At the GGA-PBEsol level, a (110)-oriented surface of inverse Heusler CoMn<sub>2</sub>Ge (8.0 Å slab) (remark: doubtful) shows an average nearest-neighbor distance of 2.391 angstrom, a z<sub>max</sub> − z<sub>min</sub> of the slab's atomic positions of 6.364 angstrom and a shortest nearest-neighbor distance of 2.348 angstrom.
At the SG4 level, a (010)-oriented surface of LiCs<sub>2</sub>Sb (Cmcm) (8.7 Å slab) shows a calculated band-gap energy of 0.40 eV.
According to HSE, Ni<sub>Fe</sub> in Fe<sub>2</sub>YO<sub>4</sub> (P2/m) (1 of 8 replaced) (remark: doubtful: the cell's symmetry or starting geometry may have kept it from a lower structure) has a calculated largest energy gap near the Fermi level of 0.568 eV, a calculated E<sub>gap</sub> (HOMO-LUMO) of 0.392 eV and a net magnetic moment of the simulation cell (spin only) of 4 μ_B.
According to SOGGA, Ta<sub>Mg</sub> in double perovskite La<sub>2</sub>MgGeO<sub>6</sub> (1 of 4 replaced) has an energy of substitution of 4.65 eV.
According to r²SCAN, a sheet of Bi<sub>2</sub>Sb<sub>2</sub>Se<sub>3</sub>Te<sub>3</sub> (P2/m) (2-layer slab) has a CBM depth below vacuum of 4.81 eV.
At the GGA-PBEsol level, Bi<sub>2</sub>GaZr<sub>3</sub>Hf<sub>3</sub> (P-62m) (remark: without LO-TO splitting) shows a highest-frequency Γ mode without LO–TO splitting of 270 cm⁻¹.
At the GGA-PBEsol level, a (11-20)-oriented surface of InNb<sub>4</sub>B<sub>2</sub>P (P-6m2) (8.2 Å slab) shows a calculated band-gap energy of 0.00 eV.
At the HSE level, AlZn<sub>4</sub> (R-3m) shows a calculated band-gap energy of 0.00 eV.
At the OFR2 level, Cd<sub>3</sub>MgB<sub>8</sub> (P6/mmm) shows an average DOS within approximately ±0.4 eV of the Fermi level of 0.220 states/eV per atom and a MgB<sub>2</sub>–CdB<sub>2</sub> mixing energy (P6/mmm endmembers as reference) of 15.09 meV per atom.
According to vdW-DF-cx, a (010) film of PbLi<sub>2</sub>O<sub>3</sub> (thickness ≈ 14 Å, Zr substituted for the outermost Pb) has a calculated lowest direct band-gap energy E<sub>dir</sub> of 0.557 eV.
At the WC level, the (100) surface of TiCo3 (I4/mmm) (7.1 Å film) (remark: doubtful: it includes the strain energy of another functional's geometry) shows an E<sub>surf</sub> of 3.01 J m-2.
According to GGA-PBEsol, a (001)-oriented surface of Al<sub>3</sub>Ru<sub>6</sub>Nb<sub>2</sub>Ti (Immm) (19.4 Å slab) has an E<sub>surf</sub> of 2.72 J m-2.
According to r²SCAN, Li2GeS3 (Imm2) has a hole effective mass m<sub>h</sub>* harmonically averaged over directions of 1.075 m_0.
According to PET-OMat-S (machine-learned potential), Cd<sub>In</sub> (10-fold site) in In<sub>9</sub>Rh<sub>2</sub>Ba (P6/mmm) (1 of 18 replaced) has an energy of substitution of 0.00 eV.
At the r2SCAN+SOC level, Sb<sub>Al</sub> in AlV<sub>2</sub>C MAX phase (1 of 8 replaced) shows an average DOS within approximately ±0.4 eV of the Fermi level of 0.566 states/eV per atom.
According to MS-PBEl, a (001)-oriented surface of HgK<sub>2</sub>Te<sub>2</sub> (C2/m) (8.4 Å slab) (remark: doubtful: it includes the strain energy of another functional's geometry) has an E<sub>surf</sub> of 0.02 J m-2.
According to PBEsol+SOC, a (100)-oriented surface of SnNi<sub>2</sub>Pu<sub>2</sub> (P4/mbm) (3.5 Å slab) (remark: not the ground state; doubtful: differences from other cells or methods may come from unequal k-meshes, smearings or other settings) has a maximum magnitude of the site-projected orbital moment of 2.932 μ_B.
At the r2SCAN+SOC level, W<sub>Hf</sub><sup>0</sup> in WHfN (P3m1) (27-atom supercell) shows an average DOS within approximately ±0.4 eV of the Fermi level of 0.384 states/eV per atom.
According to r²SCAN, V<sub>Pt</sub><sup>0</sup> (4-fold site) in Pt<sub>3</sub>RhSr<sub>2</sub>Si<sub>4</sub> (P-4m2) (30-atom supercell) has an average nearest-neighbor outward relaxation at the defect site of -0.065 angstrom and a largest host-atom relaxation distance of 0.115 angstrom.
At the PET-OMAD-S (machine-learned potential) level, a (10-10)-oriented surface of Ir<sub>3</sub>VCa<sub>2</sub> (P6<sub>3</sub>/mmc) (9.5 Å slab) shows an E<sub>surf</sub> of 1.51 J m-2.
At the GGA-PBEsol level, Al substituting for Si in Co7Si (Fm-3m) (1 in 4) shows an average DOS within approximately ±0.4 eV of the Fermi level of 1.375 states/eV per atom, a near-E<sub>F</sub> spin polarization of -41.46 %, a net magnetic moment of the simulation cell (spin only) of 36.75 μ_B and a highest spin moment of any atom of 1.504 μ_B.
According to SevenNet-l3i5 (machine-learned potential), BiLi<sub>2</sub>RbCl<sub>6</sub> (R-3) has a ΔE<sub>f</sub> of -1.58 eV atom⁻¹.
According to GGA-PBEsol, Al<sub>4</sub>Ga<sub>3</sub>N<sub>7</sub> (Cm) has a calculated largest energy gap near the Fermi level of 2.855 eV and a calculated E<sub>gap</sub> (HOMO-LUMO) of 2.855 eV.
According to r²SCAN, Mn substituting for Fe in FePd5Au2 (I4/mmm) (1 in 4) has an a of 5.657 angstrom, a c lattice constant of 7.685 angstrom, a mean dopant-site bond length (CN = 12) of 2.816 angstrom and a relative change in mean atomic volume of 0.366 %.
At the GGA-PBEsol level, TaKO<sub>3</sub> (R-3) shows an atomic volume of 15.1 Å³ per atom. Experiment gives TaKO3 (Pm-3m) a volume of 12.69 Å³/atom (298 K, diffraction).
According to AM05, Li<sub>2</sub>KSb (Pmmn) has an atomic volume of 27.6 Å³ per atom.
At the r2SCAN+rVV10 level, a (11-20)-oriented surface of GaNiTi<sub>4</sub>N<sub>2</sub> (P-6m2) (5.9 Å slab) shows an average DOS within approximately ±0.2 eV of the Fermi level of 0.611 states/eV per atom.
At the MACE-MPA-0 (machine-learned potential) level, a neutral W vacancy (site 3 of 3) in W2MoN3 (P1) (36-atom cell, from the pure elements) shows a defect formation energy of -0.08 eV.
According to r²SCAN, a (11-20)-oriented surface of WC-type ZrSe (21.2 Å slab) has an E<sub>surf</sub> of 1.54 J m-2.
At the GGA-PBEsol level, V<sub>O</sub><sup>0</sup> in TlSbO<sub>3</sub> (R-3) (30-atom simulation cell, with respect to the elemental phases) shows a defect formation energy of 3.50 eV.
According to GGA-PBEsol, a (100)-oriented surface of Ge<sub>2</sub>Te<sub>2</sub>S (Cmc2<sub>1</sub>) (7.7 Å slab) has an average nearest-neighbor distance of 2.497 angstrom, a z<sub>max</sub> − z<sub>min</sub> of the slab's atomic positions of 6.379 angstrom and a shortest nearest-neighbor distance of 2.271 angstrom.
According to HSE, a (110)-oriented surface of CuBaAs (I4<sub>1</sub>md) (9.4 Å slab) has an E<sub>surf</sub> of 0.56 J m-2.